Q: What does r2SCAN+rVV10 give for the (11-20) surface of MoRuN2 (P63/mmc) (5.7 Å film) (remark: doubtful: it includes the strain energy of another functional's geometry)?
A: The surface energy is 2.30 J/m².

Q: What does PBE give for La substituting for Sr in cubic perovskite SrFeO3 (Pm-3m) (25% La)?
A: The lattice constant a is 3.854 Å and the mean distance from the doped site to its 12 nearest neighbours is 2.687 Å.

Q: What does r²SCAN give for a (100) slab of Co$_{2}$NiSi$_{6}$ (I4/mmm) (7.5 Å slab)?
A: The surface energy is 1.84 J/m².

Q: What does PBE give for MgZn2S2Se (I-4m2)?
A: The mean electron effective mass is 0.17 electron masses.

Task: estimate the PW91 result for a neutral N interstitial defect (N$_{i}$) in Co$_{3}$PdSi$_{8}$ (Cmmm) (24-atom simulation cell).
Answer: density of states within about 0.4 eV of the Fermi level 0.238 states/eV per atom

Q: What does PBE give for a (10$\bar{1}$0) slab of silver chloride (P6$_{3}$mc) (14.5 Å slab)?
A: The ionization potential is 6.36 eV.
As measured, AgCl (Fm-3m) has an ionisation energy of 7.55 eV (UPS).

Q: What does RPBE give for the (100) surface of Pb5S4Se (I4/mmm) (8.3 Å film) (remark: doubtful: it includes the strain energy of another functional's geometry)?
A: The surface energy is 0.10 J/m².

Q: What does PBE0@PBE give for a (100) slab of beta-AlGaO$_{3}$ (C2/m) (11.8 Å slab)?
A: The computed smallest direct gap is 5.485 eV.
When AlGaO3 (alloy, R-3c) is measured, the band gap is 6.45 eV (film, XPS energy-loss onset).